InBiSnTe4, 2D slab, biaxial strain ε∥ = +0.75%
functional: HSE06@PBE
calculated band gap: 0.64 eV

gamma-GaSe, (0001) biaxial strain, ε = +2.4%
functional: r2SCAN+D3(BJ)
calculated band gap: 0.83 eV
experiment: unstrained GaSe (R3m): band gap 2.1 eV (Photoluminescence)

InGa2P3 (P3m1)
functional: HSE06
calculated band gap: 1.93 eV

GaAl2N3 (Cmc21), -0.8% biaxial strain in the (001) plane
functional: PBEsol
calculated band gap: 3.34 eV
experiment: GaAl2N3 (alloy, P63mc): band gap 4.87 eV (film, optical transmittance and reflectance)